- SnCrO2 (P6_3/mmc), -0.75% isotropic strain within the (11-20) plane: HISS volume 13 Å³/atom
- Lu6CoO12 (R-3): r2SCAN meta-GGA formation energy -3.2 eV/atom
- GaIn3LuN5 (R3m): HSE06 hybrid DFT lowest optical phonon at the zone centre (negative if imaginary) 46.06 cm⁻¹
- HgCd3Se4 (P-43m): PET-OMat-S (machine-learned potential) lowest optical phonon at the zone centre (negative if imaginary) 29.03 cm⁻¹
- W2Ge3 (I4/mmm): GGA-PBEsol formation energy 0.1 eV/atom
- ordered In0.4Al0.6N (R-3m), +2% [11-20] uniaxial strain: GGA-PBEsol volume 10 Å³/atom
- wurtzite beryllia (P6_3mc), -0.75% isotropic strain within the (11-20) plane: PBEsol on HSE06 bands with spin–orbit coupling electron mobility at 300 K (mean over directions) 438.6 cm²/(V s), electron mobility at 300 K (in the strained plane, on average) 435.9 cm²/(V s), electron mobility at 300 K (normal to the strained plane) 444.1 cm²/(V s)
- MgRuO4 (P2/c): r²SCAN+rVV10 volume 11 Å³/atom
- BaRhSbO6 (P312): mBJ magnetic moment 0.2 μB/atom
- cadmium gallium selenide (P-42m): PET-OMAD-S+D3(BJ) (machine-learned potential) lowest optical phonon at the zone centre (negative if imaginary) 57.10 cm⁻¹
- Ac4N2O2BrCl (C222): GGA-PBEsol (remark: doubtful) mean electronic relative permittivity 5.427, long-wavelength refractive index (mean over directions) 2.330
- LuBaF5 (P4/mmm): r2SCAN meta-GGA volume 14 Å³/atom
- YIn2Ga2N5 (Imm2), on the lattice of ScIn2Ga2N5: HSE06 hybrid DFT calculated smallest direct gap 1.927 eV
- GaPtHfLi (F-43m): HSE06 hybrid DFT formation energy -1.0 eV/atom
- SnLi2Na2O4 (C2/m), +3% [100] uniaxial strain, lateral dimensions fixed: r2SCAN meta-GGA lowest optical phonon at the zone centre (negative if imaginary) 150.6 cm⁻¹, mean electronic relative permittivity 2.942, long-wavelength refractive index (mean over directions) 1.715
- ordered Mg0.25Cd0.25Zn0.5 (I4/mmm): PET-MAD-S 1.6 (machine-learned potential) formation energy 0.0 eV/atom
- AlRuCl6 (R-3m): optPBE-vdW (remark: not the ground state) magnetic moment 0.0 μB/atom
- magnesium hafnate (R3c), keeping the MgTiO3 lattice: HSE06 hybrid DFT calculated smallest direct gap 7.352 eV
- zinc-blende AlAs (F-43m): GGA-PBEsol mean lattice thermal conductivity at 300 K 75.12 W/(m K), mean lattice thermal conductivity at 300 K with a single isotope of each element 75.12 W/(m K) [experimental value: thermal conductivity 84 W/(m K) (bulk, approximate value)]
- AlGa2Sc2N5 (R3m): GGA-PBEsol hole mass (harmonic mean over directions) 0.748 m_e
- La2Ni2GeSi (P-6m2): HSE06 hybrid DFT (remark: doubtful: it includes the strain energy of another functional's geometry) formation energy -0.7 eV/atom
- AlRh2Mg (P4/mmm): HISS lowest optical phonon at the zone centre (negative if imaginary) 144.9 cm⁻¹
- ordered Ge0.2Si0.8 (I-4m2): PET-OMAD-S (machine-learned potential) (remark: without LO-TO splitting) highest zone-center phonon 489 cm-1
- ordered GaP0.8Sb0.2 (Imm2): GFN1-xTB (tight binding) shear modulus (Hill average) 34.98 GPa, Young's modulus (Hill average) 89.21 GPa, Poisson's ratio (Hill average) 0.275, Vickers hardness (empirical estimate) 5.282 GPa, longitudinal speed of sound in a polycrystal 5.193 km/s, transverse speed of sound in a polycrystal 2.892 km/s
- YHOSe (P2_1/m), -4.5% isotropic strain within the (001) plane: GGA-PBEsol lowest optical phonon at the zone centre (negative if imaginary) 86.68 cm⁻¹
- Al5GaPAs5 (P3m1): HSE06 hybrid DFT calculated band gap 2.1 eV
- SnCu4Pd (F-43m): HSE06 hybrid DFT calculated band gap 0.0 eV
- Al2Co3Fe (P4/mmm): HSE06 hybrid DFT volume 12 Å³/atom
- RuWTaTi (P4mm): GGA-PBEsol lowest optical phonon at the zone centre (negative if imaginary) 124.9 cm⁻¹, resistivity from phonons at 300 K (in the basal plane) 9.098 μΩ cm, resistivity from phonons at 300 K (along c) 12.54 μΩ cm, electron-phonon coupling constant λ 0.350, electrons' mean free path at 300 K 11.24 nm
- magnesium telluride (P4_2/mnm), pressure: 2 GPa: HSE06 hybrid DFT volume 33 Å³/atom [experimental value: MgTe (P63mc) at ambient pressure: volume 32.42 Å³/atom (diffraction)]
- Zr3Ti3SiAs2 (P-62m): rSCAN (remark: doubtful: it includes the strain energy of another functional's geometry) formation energy -1.1 eV/atom
- Zn3Rh2Y (P6/mmm): DFT-LDA volume 16 Å³/atom